[PET-OMat-S (machine-learned potential)] NiIr11 (space group P-6m2): E_form = 0.08 eV atom⁻¹
[DFT (LDA)] SnSi4CGe4 (space group R3m), at 3 GPa: cell parameter a = 3.760 Å, unit cell dimension c = 46.95 Å, volumetric mass density = 4.624 g/cm3, average nearest-neighbor distance = 2.242 Å
[DFT-PBEsol] Ni3TaGeSi3 (space group Pm), +1.5% biaxial strain in the (001) plane: V/N = 13.4 A^3/atom
[DFT-PBE] Al2AgNi (space group R3m): cell parameter a = 2.853 Å, unit cell dimension c = 25.71 Å, volumetric mass density = 6.061 g/cm3, average nearest-neighbor distance = 2.597 Å
[DFT-PBEsol] thortveitite-type Mg2As2O7, +1.6% uniaxial strain along [100], other dimensions held: average nearest-neighbor distance = 1.770 Å, shortest center-to-vertex distance in the Mg coordination polyhedron = 2.064 Å, longest Mg–X distance (X = first-shell neighbor) = 2.197 Å
[r2SCAN+D4] B2NP (space group Amm2), at 3 GPa: me* = 0.40 m_e
[AM05] PdCo (space group R-3m), at 3 GPa: electronic DOS in a window of about ±0.2 eV centered on the Fermi energy = 1.097 states/eV per atom, average electron speed at the Fermi level = 3.546 10⁵ m/s, spin polarisation in the vicinity of the Fermi level = -73.90 %, largest atomic spin magnetic moment = 1.875 Bohr magnetons; vs experimental value: PdCo (alloy, Fm-3m) at ambient pressure: ordered moment 2 μB (for Co, neutron diffuse scattering)
[DFT-PBE] cubic ZrBaO3, -0.5% uniaxial strain along [111]: E_strain = 0.295 meV/atom, uniaxial normal stress (compression negative) = -1.081 GPa
[PBE+D3(BJ)] PtVSe4 (space group P2/m), at 1 GPa: electronic DOS in a window of about ±0.2 eV centered on the Fermi energy = 0.501 states/eV per atom, spin polarisation in the vicinity of the Fermi level = 59.21 %, largest atomic spin magnetic moment = 1.336 Bohr magnetons
[HSE06@PBE] Mg2Ca2OF6 (space group Pmmn): calculated band-gap energy = 6.48 eV
[Tersoff (force field)] high quartz (SiO2), -1.5% uniaxial strain along [1-100]: V/N = 14.2 A^3/atom; vs experimental value: unstrained SiO2 (P6222): volume 13.23 Å³/atom (diffraction)
[PET-OMat-S (machine-learned potential)] Cu4NH (space group P-43m), +1.2% biaxial strain in the (001) plane: E_strain = 0.213 meV/atom, average in-plane stress (tensile positive) = 0.318 GPa